As measured, BeBr2 (Ibam) has a volume of 26.77 Å³/atom (diffraction). SiS2-type BeBr2 was studied in optB88-vdW, where its atomic volume equals 26.4 Å³ per atom.
Experimentally, YSb (Fm-3m) has a cohesive energy of 911 kJ/mol (heats of formation). NaCl-type YSb was studied in DFT-r2SCAN, where its atomization energy per atom equals 4.73 eV atom⁻¹.
In the lab, WSi2 (I4/mmm) shows a bulk modulus of 222 GPa. Within vdW-DF2, C11b WSi2 is found to have an incompressibility of 176 GPa.
Hf2SnC MAX phase in P63/mmc was studied in HSE06, corrected for spin-orbit coupling, where its formation energy per atom equals -0.84 eV atom⁻¹.
Within AM05, spinel Sn3N4 in Fd-3m is found to have an atomic volume of 13.2 Å³ per atom.
Experiment gives Fe3C (Pnma) a volume of 9.66 Å³/atom (40 K, diffraction). Within DFT-r2SCAN, cohenite (Fe3C) is found to have an atomic volume of 9.6 Å³ per atom.
Within rVV10, N8 Si5 Sr2 in Pmn21 is found to have a lattice parameter a of 5.766 Å, a b lattice parameter of 6.872 Å and a c of 9.434 Å.
Within r2SCAN+D3, olivine-type LiNiPO4 (remark: the highest polar mode's) is found to have a Γ-point TO mode frequency of 1139 cm⁻¹.